DFT results

crystal  symmetry  system  theory  remark  E_vac − E_VBM [eV]  observed
tetragonal LaAgF4 (101)  #123  6.6-Å-thick slab  GGA-PBEsol  -  6.09  -
LaAt3  -  substitutional Br on the At site (2-fold site) in a sheet, site fraction 1/24  GGA-PBEsol  -  5.39  -
trigonal RbGaSbH (11-20)  #156  6.5-Å-thick slab  GGA-PBEsol  -  3.87  -
VSiO3  -  film, in (001) orientation,, approximately 10 Å thick, indexed in the ordered unit cell, with S on the outermost O sites  HSE  -  4.51  -
Cd2Zn3S3Se2  Imm2  (100) surface, 6.0 Å film  WC  -  5.62  -
high-temperature La2WO6 (010)  -  8.8-Å-thick slab  BLYP  -  6.16  -
RbCl2  I4/mmm  (100) surface, 9.0 Å film  r2SCAN+SOC  -  6.09  -
Ba2CaTeO6  -  film, in (110) orientation,, with a thickness of about 12 Å  HISS+SOC  -  7.05  -
KAlS2  C2/c  (001) surface, 7.6 Å film  MS-PBEl  -  5.57  -
In3Ga2AsSb4  Imm2  (100) surface, 6.7 Å film  AM05  -  4.43  -
monoclinic In2ZrF6 (010)  #12  11.6-Å-thick slab  GGA-PBEsol  -  6.17  -
Ba2CN2I2  C2/m  (010) surface, 7.1 Å film  r²SCAN  -  4.93  -
Rb2K2BeAs2  -  film, in (11-20) orientation,, thickness ≈ 8 Å, indices referred to the ordered cell  HSE  -  2.97  -
alpha-TeO2 (101)  #92  4.1-Å-thick slab  WC  -  5.35  -
monoclinic In4NP2As (010)  #8  4.0-Å-thick slab  r²SCAN  -  5.64  -
monoclinic CuSe2Cl  #14  2D form, 2-layer slab  HSE06+D3(BJ)  -  6.38  -
trigonal KLiHgF6 (11-20)  #149  8.1-Å-thick slab  mBEEF  doubtful: the cells may differ in a second way, such as a distortion that only some of them made, so their differences needn't come from the stated change  8.19  -
orthorhombic InGaSSe (100)  #31  5.8-Å-thick slab  GGA-PBEsol  -  5.42  -
monoclinic GaTaO4 (100)  #12  6.0-Å-thick slab  HSE  -  5.57  -
tetragonal Ag4SiO4 (001)  #86  9.3-Å-thick slab  HSE12s  -  6.99  -
monoclinic Y2LuScO6 (001)  #14  8.6-Å-thick slab  GGA-PBEsol  -  5.52  -
TlNO2  P3121  (10-10) surface, 11.1 Å film  HSE  -  6.06  -
trigonal Rb2KRhCl6 (10-10)  #164  12.1-Å-thick slab  GGA-PBEsol  -  5.12  -
monoclinic Ge2SSe  #14  2D form, 2-layer slab  HSE12  -  5.26  Ge2SSe (alloy, Pnma): ionisation energy 5.6 eV (XPS)